DFT results

1. Hf2TiSe6 (C2/m, monoclinic), -1% [010] uniaxial strain: BEEF-vdW density of states N(E) averaged over approximately E_F ± 0.2 eV 0.114 states/eV per atom
2. Ta3Cr3Ge2 (R32, rhombohedral): TPSS density of states N(E) averaged over approximately E_F ± 0.2 eV 0.510 states/eV per atom
3. La2GaAl4Si (Amm2, orthorhombic): DFT-PBEsol (remark: doubtful) density of states N(E) averaged over approximately E_F ± 0.2 eV 0.286 states/eV per atom
4. Tm3PbGe (Pm-3m, cubic): DFT-PBEsol density of states N(E) averaged over approximately E_F ± 0.2 eV 5.487 states/eV per atom, DOS spin polarization near E_F -92.28 %, highest spin magnetic moment among all atomic sites 1.376 Bohr magnetons
5. SbBSe (R-3m, rhombohedral), +1.5% biaxial strain parallel to (0001): r2SCAN+rVV10 density of states N(E) averaged over approximately E_F ± 0.2 eV 0.129 states/eV per atom, strain-induced change in total energy 4.642 meV per atom, mean in-plane stress σ_∥ (positive = tensile) 2.541 GPa
6. fcc Co: WC density of states N(E) averaged over approximately E_F ± 0.2 eV 1.139 states/eV per atom, ⟨v_F⟩ 3.755 10⁵ m/s, DOS spin polarization near E_F -73.36 %, highest spin magnetic moment among all atomic sites 1.667 Bohr magnetons [experiment: Co (cubic close-packed (fcc), nanocrystalline, Fm-3m): ordered moment 1.8 μB (film, 21.6 nm, for Co, 300 K, SQUID magnetometry)]
7. Hf3SSe2Te3 (P3m1, trigonal), +0.8% biaxial strain parallel to (0001): hybrid DFT (HSE06) density of states N(E) averaged over approximately E_F ± 0.2 eV 0.109 states/eV per atom
8. ZrRuAs (P31m, trigonal), in the unit cell of ZrRuP: AM05 density of states N(E) averaged over approximately E_F ± 0.2 eV 0.609 states/eV per atom
9. inverse Heusler Fe2CoSi (F-43m, cubic), +3% biaxial strain parallel to (001): DFT (r2SCAN) density of states N(E) averaged over approximately E_F ± 0.2 eV 0.538 states/eV per atom, ⟨v_F⟩ 4.139 10⁵ m/s, DOS spin polarization near E_F -17.33 %, highest spin magnetic moment among all atomic sites 2.840 Bohr magnetons, orbital moment of the most magnetic element 0.030 Bohr magnetons, strain-induced change in total energy 14.94 meV per atom
10. Re5Fe3 (Cmmm, orthorhombic): DFT (r2SCAN) density of states N(E) averaged over approximately E_F ± 0.2 eV 0.900 states/eV per atom, polycrystalline shear modulus in the Voigt-Reuss-Hill approximation 167.1 GPa, aggregate Young's modulus Y (VRH) 433.8 GPa, Poisson's ratio (Hill) 0.298, polycrystalline longitudinal sound velocity 5.757 km/s, polycrystalline transverse sound velocity 3.090 km/s
11. Y2Sc2O (P4/mmm, tetragonal), pressurized to 8 GPa: DFT (r2SCAN) density of states N(E) averaged over approximately E_F ± 0.2 eV 0.949 states/eV per atom
12. Ru7Ag (Fmm2, orthorhombic), in the unit cell of Co7Ag: DFT (r2SCAN) density of states N(E) averaged over approximately E_F ± 0.2 eV 0.786 states/eV per atom
13. Cd2Hg3S2Te3 (Imm2, orthorhombic), pressurized to 6 GPa: WC density of states N(E) averaged over approximately E_F ± 0.2 eV 0.339 states/eV per atom
14. Mn3Pt (Pm-3m, cubic): PBEsol+SOC (remark: not the ground state) density of states N(E) averaged over approximately E_F ± 0.2 eV 1.276 states/eV per atom, highest spin magnetic moment among all atomic sites 0.559 Bohr magnetons, magnitude of the largest atomic orbital magnetic moment 0.035 Bohr magnetons [experiment: ordered moment 3 μB (for Mn, give or take 0.3, at 77 K, by neutron diffraction, on a powder)]
15. FeMn (Pm-3m, cubic): LDA (VWN) density of states N(E) averaged over approximately E_F ± 0.2 eV 1.254 states/eV per atom, ⟨v_F⟩ 2.991 10⁵ m/s, DOS spin polarization near E_F 48.23 %
16. SbSe (Imm2), -4.5% biaxial strain in the (010) plane, other dimensions held: DFT (LDA) density of states N(E) averaged over approximately E_F ± 0.2 eV 0.126 states/eV per atom
17. FeCo8 (I4/mmm), +0.8% uniaxial strain along [100]: DFT-PBEsol density of states N(E) averaged over approximately E_F ± 0.2 eV 1.053 states/eV per atom, DOS spin polarization near E_F -69.48 %, highest spin magnetic moment among all atomic sites 2.549 Bohr magnetons, strain-induced change in total energy 0.551 meV per atom, uniaxial stress (tension positive) 2.193 GPa
18. La4Rh2Cu3Au (Cm, monoclinic), biaxially strained by +2% in the (001) plane, cell otherwise fixed: DFT-PBEsol density of states N(E) averaged over approximately E_F ± 0.2 eV 0.636 states/eV per atom, strain-induced change in total energy 7.819 meV per atom, mean in-plane stress σ_∥ (positive = tensile) 2.890 GPa
19. Hf5C4O (R-3m, rhombohedral): AM05 density of states N(E) averaged over approximately E_F ± 0.2 eV 0.270 states/eV per atom
20. CdSnO2 (I-42d, tetragonal): WC density of states N(E) averaged over approximately E_F ± 0.2 eV 0.163 states/eV per atom
21. VNi2Zn3 (P4/mmm, tetragonal): DFT-PBEsol density of states N(E) averaged over approximately E_F ± 0.2 eV 0.606 states/eV per atom, polycrystalline shear modulus in the Voigt-Reuss-Hill approximation 61.40 GPa, aggregate Young's modulus Y (VRH) 164.2 GPa, elastic stiffness constant C11 250.7 GPa, elastic stiffness constant C12 94.85 GPa, elastic stiffness constant C13 158.3 GPa
22. Pd2Pt4Ge3 (Amm2, orthorhombic): DFT (r2SCAN) density of states N(E) averaged over approximately E_F ± 0.2 eV 0.220 states/eV per atom
23. Ru9Pt (P-6m2): DFT (LDA) density of states N(E) averaged over approximately E_F ± 0.2 eV 0.855 states/eV per atom
24. SeO2 (P42/mnm): rev-vdW-DF2 density of states N(E) averaged over approximately E_F ± 0.2 eV 0.040 states/eV per atom, polycrystalline shear modulus in the Voigt-Reuss-Hill approximation 60.72 GPa, aggregate Young's modulus Y (VRH) 162.0 GPa, Poisson's ratio (Hill) 0.334
25. InGaSb2 (R-3m, rhombohedral): DFT (LDA) density of states N(E) averaged over approximately E_F ± 0.2 eV 0.560 states/eV per atom, ⟨v_F⟩ 9.216 10⁵ m/s
26. Nb3B2 (P4/mbm, tetragonal): DFT-PBEsol density of states N(E) averaged over approximately E_F ± 0.2 eV 0.261 states/eV per atom
27. rock-salt InSb (Fm-3m), at 1 GPa: r2SCAN+D3(BJ) density of states N(E) averaged over approximately E_F ± 0.2 eV 0.593 states/eV per atom, ⟨v_F⟩ 9.927 10⁵ m/s
28. Ba2AuAg3Ge4 (P-4m2), at 3 GPa: MS0 density of states N(E) averaged over approximately E_F ± 0.2 eV 0.453 states/eV per atom
29. YGe2 (I4_1/amd, tetragonal), +1% biaxial strain parallel to (001): DFT (LDA) density of states N(E) averaged over approximately E_F ± 0.2 eV 0.315 states/eV per atom, strain-induced change in total energy 1.996 meV per atom, mean in-plane stress σ_∥ (positive = tensile) 1.584 GPa
30. TiPd3 (Pmmn, orthorhombic): WC density of states N(E) averaged over approximately E_F ± 0.2 eV 0.495 states/eV per atom
31. Heusler ZrCo2Al, in the unit cell of ZrCo2Ga: DFT-PBEsol density of states N(E) averaged over approximately E_F ± 0.2 eV 0.503 states/eV per atom, ⟨v_F⟩ 3.115 10⁵ m/s, DOS spin polarization near E_F 51.23 %, polycrystalline shear modulus in the Voigt-Reuss-Hill approximation 87.27 GPa, aggregate Young's modulus Y (VRH) 226.0 GPa, elastic stiffness constant C11 283.4 GPa
32. UTi2 (Fd-3m, cubic): DFT-PBEsol density of states N(E) averaged over approximately E_F ± 0.2 eV 2.110 states/eV per atom